Cd2 Mg2 Te7 Zn3 [R3m] by DFT (PBE) => directionally averaged hole effective mass (harmonic mean) 0.254 m_0
Cd4 Hg1 Te5 [I-4] by DFT (PBEsol) => electron band mass 0.03 m_0
alpha′-Ag3In by DFT (PBEsol) => electronic density of states near the Fermi level (within about 0.2 eV) 0.290 states/eV per atom, mean magnitude of the group velocity on the Fermi surface 12.65 10⁵ m/s, isotropic shear modulus μ (Hill approximation) 27.52 GPa, polycrystalline Young's modulus (Hill) 75.89 GPa, elastic stiffness constant C11 121.4 GPa, elastic stiffness constant C12 95.93 GPa [experimental value: Ag3In (alloy, P63/mmc): Young's modulus 82.3 GPa (303 K, nanoindentation)]
spinel CdGa2O4 [Fd-3m] by PBE+D3(BJ) => calculated E_gap 1.78 eV [experimental value: band gap 3.5 eV (powder, diffuse reflectance)]
Co3 Fe3 Pd1 [R3] by PET-OMat-S (machine-learned potential) => V/N 12.0 Å³ per atom
Ti2Co12P7 [P-6] by DFT (PBEsol) => formation enthalpy -0.83 eV atom⁻¹
Na2MoO4 [Fd-3m], -0.75% biaxial strain in the (111) plane by DFT (PBE) => total (electronic + ionic) dielectric constant 6.5 [experimental value: unstrained Na2MoO4 (α, Fd-3m): static permittivity 4.1 (ceramic, at 13.394 GHz, sintered at 660 °C)]
HfZrN2 [P-6m2] by DFT-LDA => unit-cell edge length a 3.122 angstrom, lattice parameter c 5.379 angstrom, density ρ 10.89 g/cm3, mean NN distance 2.243 angstrom
Ga5 In5 La2 Ni1 [I-4m2], (001)-plane biaxial strain: -1.6% by DFT (PBE) => unit-cell edge length a 4.537 angstrom, lattice parameter c 29.53 angstrom, density ρ 6.878 g/cm3, mean NN distance 2.776 angstrom, smallest first-neighbour distance of nickel 2.592 angstrom, largest Ni–ligand distance in the first coordination shell 2.593 angstrom
Au1 Br4 Rb1 [P21/c] by DFT (PBEsol) => unit-cell edge length a 7.408 angstrom, b 6.152 angstrom, lattice parameter c 10.39 angstrom, density ρ 5.023 g/cm3, mean NN distance 2.618 angstrom, angle β between the conventional lattice vectors a and c 122.8 deg [experimental value: Au1 Br4 Rb1 (phase not stated): density 4.92 g/cm³ (pycnometry)]
Pb2TiSnO6 [P4mm], +2% biaxial strain in the (001) plane by HSEsol => calculated E_gap 3.01 eV
Au1 Se2 Tl1 [I-4m2], (001)-plane biaxial strain: +1% by optB88-vdW => electronic density of states near the Fermi level (within about 0.2 eV) 0.837 states/eV per atom, mean magnitude of the group velocity on the Fermi surface 3.607 10⁵ m/s, total energy per atom referenced to zero strain 0.292 meV per atom, avg. in-plane stress (+ = tension) 0.150 GPa
As1 Ga7 P6 [Imm2], under uniaxial strain of -2% in the [100] direction by DFT (PBE) (remark: doubtful) => electron band mass 0.19 m_0
Cu5 Ni2 [C2/m] by DFT (PBE) => smallest first-neighbour distance of nickel 2.516 angstrom, largest Ni–ligand distance in the first coordination shell 2.553 angstrom
LiNbF6 [R-3] by SevenNet-l3i5 (machine-learned potential) (remark: doubtful) => formation enthalpy -3.13 eV atom⁻¹
In1 Li2 Pb1 [Fm-3m], (001)-plane biaxial strain: +3% by PET-MAD-S 1.6 (machine-learned potential) => V/N 21.3 Å³ per atom